Computed values

rock-salt GaAs / GFN1-xTB (tight binding) (remark: without LO-TO splitting) / highest Γ-point phonon frequency: 105 1/cm; vs expt.: GaAs (F-43m): highest zone-centre phonon 269.1 cm⁻¹ (polycrystal, 295 K, micro-Raman)
WTaS₃Se (P3m1) / PBE+D3(BJ) / ΔH_f: -0.95 eV/atom
ordered Hf₀.₅Zr₀.₅TaTe₄ (P2/m), -2.4% uniaxial strain along [010] / r²SCAN+D3(BJ) / V/N: 28.3 Å^3/atom
Fe (Fm3̄m) / DFT-PBEsol / V/N: 9.9 Å^3/atom; vs expt.: volume 11.58 Å³/atom (diffraction)